When Co2NiCu2 (R3m) (-1.5% equibiaxial strain in (0001)) is calculated with PBEsol, the density of states within about 0.2 eV of the Fermi level is 0.743 states/eV per atom, the spin polarisation near the Fermi level is -53.03 %, the largest spin moment on one atom is 1.591 μB, the energy relative to the unstrained cell is 7.214 meV/atom and the mean in-plane stress, positive in tension is -7.377 GPa.
When TaV2W3 (Cmmm) is calculated with LDA, the density of states within about 0.2 eV of the Fermi level is 0.763 states/eV per atom.
When HfVSe4 (Cmmm) is calculated with WC, the density of states within about 0.2 eV of the Fermi level is 0.647 states/eV per atom, the spin polarisation near the Fermi level is 81.96 % and the largest spin moment on one atom is 1.288 μB.
When bcc In is calculated with rSCAN, the density of states within about 0.2 eV of the Fermi level is 0.442 states/eV per atom and the mean Fermi velocity is 15.96 10⁵ m/s.
When ordered Hg0.5Cd0.5Se0.25Te0.75 (Pmmm) is calculated with PBEsol (remark: doubtful), the density of states within about 0.2 eV of the Fermi level is 0.431 states/eV per atom.
When Co2Ag2Al3 (Cm) is calculated with PBE, the density of states within about 0.2 eV of the Fermi level is 0.497 states/eV per atom.
When BaSrIrO4 (I4mm) is calculated with LAK, the density of states within about 0.2 eV of the Fermi level is 0.297 states/eV per atom and the spin polarisation near the Fermi level is -85.78 %.
When Hf2TiMoSi4 (Pm) (+1% biaxial strain in the (001) plane) is calculated with WC, the density of states within about 0.2 eV of the Fermi level is 0.565 states/eV per atom.
Experiment gives Fe2AlB2 (Cmmm) an ordered moment of 1 μB (orthorhombic AlFe2B2 type, powder, for Fe, magnetometry). When Fe2AlB2 MAB phase is calculated with LDA (VWN), the density of states within about 0.2 eV of the Fermi level is 0.546 states/eV per atom, the spin polarisation near the Fermi level is -10.00 % and the largest spin moment on one atom is 1.239 μB.
We ran PBE on VTi3Si2Ge2 (Pm) and found that its density of states within about 0.2 eV of the Fermi level is 0.534 states/eV per atom.
We ran r²SCAN on Ba2RuSnO6 (P4/mmm) and found that its density of states within about 0.2 eV of the Fermi level is 0.194 states/eV per atom.
When ordered RuCl1.5I1.5 (Amm2) is calculated with r²SCAN, the density of states within about 0.2 eV of the Fermi level is 0.667 states/eV per atom.
When GdLaRu4Si4 (Cmmm) (+0.5% biaxial strain in the (010) plane) is calculated with PBEsol, the density of states within about 0.2 eV of the Fermi level is 0.521 states/eV per atom, the spin polarisation near the Fermi level is -4.18 %, the largest spin moment on one atom is 6.807 μB, the energy relative to the unstrained cell is 0.747 meV/atom and the mean in-plane stress, positive in tension is 1.554 GPa.
When MnAs (P63/mmc) is measured, the ordered moment is 2.7 μB (powder, for Mn, 293 K, form factor extrapolated to H = 0, neutron diffraction). We ran MS2 on zb-MnAs and found that its density of states within about 0.2 eV of the Fermi level is 0.600 states/eV per atom, its mean Fermi velocity is 5.404 10⁵ m/s, its spin polarisation near the Fermi level is 8.46 % and its largest spin moment on one atom is 3.769 μB.
We ran LDA on Co3Ge2 (P-6m2) and found that its density of states within about 0.2 eV of the Fermi level is 1.049 states/eV per atom, its spin polarisation near the Fermi level is -32.60 % and its largest spin moment on one atom is 0.611 μB.
When ordered W0.6Mo0.4 (Fmmm) (biaxially strained by -3% in the (001) plane, cell otherwise fixed) is calculated with SCAN, the density of states within about 0.2 eV of the Fermi level is 0.481 states/eV per atom.
When ordered Ta1.5Nb1.5In (Pmm2) is calculated with PBEsol, the density of states within about 0.2 eV of the Fermi level is 1.464 states/eV per atom.
When HfAl (P-6m2) is calculated with PBEsol, the density of states within about 0.2 eV of the Fermi level is 1.054 states/eV per atom and the mean Fermi velocity is 3.752 10⁵ m/s.
When Sn3CGe2 (I-4m2) (+0.75% equibiaxial strain in (001)) is calculated with r2SCAN+rVV10, the density of states within about 0.2 eV of the Fermi level is 0.135 states/eV per atom.
When Mn (Fm-3m) (at a pressure of 6 GPa) is calculated with LDA (remark: doubtful), the density of states within about 0.2 eV of the Fermi level is 1.487 states/eV per atom and the mean Fermi velocity is 4.044 10⁵ m/s.
We ran LAK on VTaCSi (R3m) (+1% uniaxial strain along [0001]) and found that its density of states within about 0.2 eV of the Fermi level is 0.877 states/eV per atom and its mean Fermi velocity is 3.534 10⁵ m/s.
When a 2D form of CuZnPCl (at the lattice parameters of MnZnPCl) is calculated with PBEsol, the density of states within about 0.2 eV of the Fermi level is 0.914 states/eV per atom, the spin polarisation near the Fermi level is -59.96 % and the largest spin moment on one atom is 0.226 μB.
When Ga2CO (P3m1) (at a pressure of 2.5 GPa) is calculated with PBEsol, the density of states within about 0.2 eV of the Fermi level is 0.130 states/eV per atom.
When CoNi2Si6 (Immm) (-1% equibiaxial strain in (001)) is calculated with LDA, the density of states within about 0.2 eV of the Fermi level is 0.138 states/eV per atom, the energy relative to the unstrained cell is 2.852 meV/atom and the mean in-plane stress, positive in tension is -3.565 GPa.
We ran PBEsol on Ag2InSn (P-6m2) and found that its density of states within about 0.2 eV of the Fermi level is 0.398 states/eV per atom.
When TiCuAl4 (Amm2) (+0.5% equibiaxial strain in (001)) is calculated with PBE, the density of states within about 0.2 eV of the Fermi level is 0.333 states/eV per atom, the energy relative to the unstrained cell is 0.360 meV/atom and the mean in-plane stress, positive in tension is 0.920 GPa.
When Sn5Si (P3m1) is calculated with PBEsol (remark: doubtful), the density of states within about 0.2 eV of the Fermi level is 0.073 states/eV per atom.
We ran r²SCAN on HfTaSi2 (Pmm2) (at the lattice parameters of TiTaSi2) and found that its density of states within about 0.2 eV of the Fermi level is 0.440 states/eV per atom and its mean Fermi velocity is 6.533 10⁵ m/s.
We ran PBEsol on Li2InHg (Fm-3m) (at a pressure of 2 GPa) and found that its density of states within about 0.2 eV of the Fermi level is 0.276 states/eV per atom, its shear modulus (Hill average) is 25.60 GPa, its Young's modulus (Hill average) is 65.21 GPa, its elastic constant C11 is 62.50 GPa, its elastic constant C12 is 40.83 GPa and its elastic constant C44 is 44.95 GPa.
We ran rSCAN on W4Mo3 (Fmm2) and found that its density of states within about 0.2 eV of the Fermi level is 0.467 states/eV per atom.
We ran PW91 on ordered Sn0.5Ge0.5 (Pmma) (+2.25% shear, axes [100] and [010]) (remark: doubtful) and found that its density of states within about 0.2 eV of the Fermi level is 0.121 states/eV per atom.
We ran r2SCAN+rVV10 on CsCl-type ScPt and found that its density of states within about 0.2 eV of the Fermi level is 0.547 states/eV per atom and its mean Fermi velocity is 7.738 10⁵ m/s.